{"formula": "germanium phosphide (GeP)", "sg": "R-3m", "xc": "sX-LDA", "calculated bandgap [eV]": 0.00, "experiment": "GeP (C2/m): band gap = 0.9 eV"}
{"formula": "CoRh3Sn8", "sg": "P422", "xc": "BEEF-vdW", "N(E) within ~0.4 eV of EF [states/eV per atom]": 0.495}
{"formula": "Fe3Ge", "sg": "Fm-3m", "case": "+1.2% uniaxial strain along [111]", "xc": "HSE06", "V/N [Å³/atom]": 12.6, "experiment": "unstrained Fe3Ge (P63/mmc): volume = 12.21 Å³/atom (diffraction)"}
{"formula": "SnCl3Br", "sg": "Pmn2_1", "xc": "r2SCAN+D3(BJ)", "lowest Γ-point phonon frequency excluding acoustic modes (imaginary reported as negative) [cm^-1]": 26.11}
{"formula": "In3Al2P2Sb3", "sg": "R3m", "case": "ε_[1-100] = +1.5%, uniaxial", "xc": "PET-OMat-S (machine-learned potential)", "V/N [Å³/atom]": 29.8}
{"formula": "Y2Fe4Si3Ge", "sg": "Amm2", "xc": "GGA-PBEsol", "heat of formation [eV/atom]": -0.71}
{"formula": "BaSr2Sb2", "sg": "P-3m1", "xc": "vdW-DF3-opt1", "C13 [GPa]": 24.62, "C33 [GPa]": 27.40, "C44 [GPa]": 20.99, "VRH Poisson's ratio": 0.287, "polycrystalline P-wave velocity [km s⁻¹]": 3.235, "polycrystalline transverse sound velocity [km s⁻¹]": 1.768}
{"formula": "CoSn2", "sg": "I4/mcm", "case": "-1.2% uniaxial strain along [100]", "xc": "r²SCAN", "N(E) within ~0.2 eV of EF [states/eV per atom]": 0.450, "strain-induced change in total energy [meV/atom]": 1.707, "tension-positive uniaxial stress [GPa]": -2.463}
{"formula": "Cs2Mg2SnTe4", "sg": "C2/m", "xc": "GGA-PBEsol", "incompressibility [GPa]": 21}
{"formula": "tetragonal lithium metaborate", "xc": "r2SCAN+D4", "V/N [Å³/atom]": 7.1, "experiment": "LiBO2 (P21/c): volume = 9.26 Å³/atom (diffraction)"}
{"formula": "KRb3Pd2H4", "sg": "Amm2", "case": "-2.4% uniaxial strain along [010]", "xc": "HSE06", "cell parameter a [Å]": 6.105, "lattice constant b [Å]": 5.935, "lattice parameter c [Å]": 12.84, "theoretical density [g cm⁻³]": 3.659, "mean distance to the closest neighbouring atom [Å]": 2.201, "shortest Pd–X distance (X in the first shell) [Å]": 1.692}
{"formula": "Cd2HfO4", "sg": "C2/m", "xc": "r²SCAN", "static relative permittivity": 20.5}
{"formula": "Sn2SiC3", "sg": "Imm2", "xc": "LDA", "V/N [Å³/atom]": 13.5}
{"formula": "BaCu2SiS3Se", "sg": "P1", "xc": "r²SCAN", "heat of formation [eV/atom]": -1.04}
{"formula": "YWO4", "sg": "Cmmm", "xc": "LDA", "heat of formation [eV/atom]": -2.98}
{"formula": "Sc6Bi2PS3", "sg": "C2/m", "xc": "r²SCAN", "cell parameter a [Å]": 6.782, "lattice constant b [Å]": 11.70, "lattice parameter c [Å]": 6.725, "theoretical density [g cm⁻³]": 5.388, "mean distance to the closest neighbouring atom [Å]": 2.670, "conventional unit cell angle β [degrees]": 109.7}
{"formula": "In3GaSe3S", "sg": "Cm", "case": "+1% uniaxial strain along [001]", "xc": "SevenNet-0+D3(BJ) (machine-learned potential)", "remark": "without LO-TO splitting", "highest optical phonon frequency at Γ [cm^-1]": 266}
{"formula": "gallium niobate (GaNbO4)", "sg": "I-4m2", "xc": "GGA-PBEsol", "calculated bandgap [eV]": 1.84}
{"formula": "CaRu2As2", "sg": "I4/mmm", "xc": "GGA-PBEsol", "e-ph resistivity at 300 K (I ∥ ab) [micro-ohm cm]": 25.54, "phonon contribution to the c-axis resistivity at 300 K [micro-ohm cm]": 13.92, "total EPC strength λ": 0.249, "electron mean free path λ (300 K) [nm]": 10.27}
{"formula": "GePb2C2Sn", "sg": "I-4m2", "xc": "AM05", "heat of formation [eV/atom]": 1.02}
{"formula": "Ga2AlBP4", "sg": "R3m", "case": "(11-20) in-plane biaxial strain of -1.5%", "xc": "GGA-PBEsol", "V/N [Å³/atom]": 17.7}
{"formula": "MgPd2Cu", "sg": "Fm-3m", "xc": "GGA-PBEsol", "Debye temperature (elastic) [K]": 342.6}
{"formula": "Ag2CuAl3", "sg": "P3m1", "xc": "optB88-vdW", "N(E) within ~0.2 eV of EF [states/eV per atom]": 0.305}
{"formula": "MnPb", "sg": "P213", "xc": "HSE06", "N(E) within ~0.2 eV of EF [states/eV per atom]": 0.541, "near-EF spin polarization [%]": -33.17, "largest single-site spin moment (m_max) [μ_B]": 4.522}